First-principles data

## (11-20) YNbN2S surface (P-6m2), t_film = 7.3 Å
revPBE results
ionisation energy: 5.36 eV

## WTe2, sheet
DFT-PBE results
ionisation energy: 4.68 eV

## (110) Si3Ge2C3 surface (Fmm2), t_film = 4.7 Å
DFT-PBE results
ionisation energy: 4.43 eV

## Cd5SSe2Te2 (R3m), (11-20) surface, 6.7 Å film
PBE+D3 results
ionisation energy: 5.36 eV

## In2GaSe3, 2D form
PBE+D3 results
remark: doubtful
ionisation energy: 5.61 eV

## Ga2NAs (R3m), (11-20) surface, 3.6 Å film
DFT (LDA) results
ionisation energy: 5.57 eV

## InGaSb2, slab model of the (11-20) surface, thickness ≈ 9 Å, As substituted for the outermost Sb
revTPSS results
ionisation energy: 4.90 eV

## (110) NaAgCl2 surface (P4/mmm), t_film = 11.0 Å
HSE06@PBE results
ionisation energy: 6.21 eV

## SiS2 (P42/nmc), sheet, 2 layers
HSE06@PBE results
ionisation energy: 6.26 eV

## Al3As2Sb (Imm2), (010) surface, 12.4 Å film
DFT-PBEsol results
ionisation energy: 4.87 eV

## (11-20) NaTaN2 surface (R-3m), t_film = 7.8 Å
HSE06@PBE results
ionisation energy: 4.40 eV

## BN (Fmm2), sheet, 1 layer
HSE06@PBE results
ionisation energy: 6.64 eV

## (001) lead selenite surface (P21/m), t_film = 19.2 Å
DFT (LDA) results
remark: doubtful: the cells may differ in a second way, such as a distortion that only some of them made, so their differences needn't come from the stated change
ionisation energy: 5.98 eV

## (11-20) PbSiGe2 surface (R3m), t_film = 4.2 Å
DFT-PBE results
ionisation energy: 4.55 eV

## (100) Al2B3N5 surface (C2), t_film = 6.3 Å
HSE06@PBE results
ionisation energy: 6.62 eV

## (010) InGa3N4 surface (Cm), t_film = 6.5 Å
optB86b-vdW results
ionisation energy: 5.83 eV

## rock-salt SnSe (Fm-3m), (001) surface, 12.0 Å film
DFT-PBEsol results
ionisation energy: 4.23 eV
experiment: SnSe (orthorhombic (GeS-type, Pnma)): ionisation energy 4.92 eV ((100) face, XPS secondary cut-off)

## (110) AgPS3 surface (C2/m), t_film = 11.3 Å
vdW-DF-cx results
ionisation energy: 5.60 eV

## arsenic nitride, 2D form
DFT (LDA) results
ionisation energy: 5.22 eV

## (11-20) α-lithium gallate surface, t_film = 8.7 Å
DFT-PBEsol results
ionisation energy: 5.99 eV

## (11-20) PbCdTe2 surface (R-3m), t_film = 4.4 Å
optB86b-vdW results
ionisation energy: 5.00 eV

## TiO2 (Pnma), (010) surface, 7.4 Å film
RPBE+U results
ionisation energy: 7.55 eV
experiment: TiO2 (phase not stated): ionisation energy 7.3 eV

## WMoTe3S, sheet
HSEsol results
remark: doubtful
ionisation energy: 5.58 eV

## (110) aluminum antimonide surface (F-43m), t_film = 8.8 Å
DFT-PBE results
ionisation energy: 4.86 eV
experiment: ionisation energy 5.22 eV (single crystal, (110) face, 2e+17 carriers per cm³, 300 K, p-type, photoemission threshold)

## (10-10) WZ indium phosphide surface, t_film = 14.6 Å
HSE06@PBE results
ionisation energy: 5.54 eV
experiment: InP (F-43m): ionisation energy 5.75 eV

## Janus SnSSe (P3m1), sheet, 1 layer
PBE+D3 results
remark: doubtful
ionisation energy: 6.25 eV

## (100) In2AlAs3 surface (Imm2), t_film = 4.2 Å
DFT-PBEsol results
ionisation energy: 5.28 eV

## (111) β-lead fluoride surface, t_film = 13.8 Å
DFT-PBE results
ionisation energy: 6.57 eV

## (100) GeSi3 surface (Pmn21), H-passivated thin film, t = 11.6 Å
DFT-PBEsol results
ionisation energy: 4.54 eV

## (11-20) CdZnS2 surface (P3m1), t_film = 7.9 Å
DFT (LDA) results
ionisation energy: 6.33 eV

## (11-20) MgZnO2 surface (P-6m2), t_film = 5.2 Å
DFT-r2SCAN results
ionisation energy: 4.97 eV

## WMoO6 (Pm), 2D form, thickness of 2 layers
LAK results
remark: doubtful
ionisation energy: 8.03 eV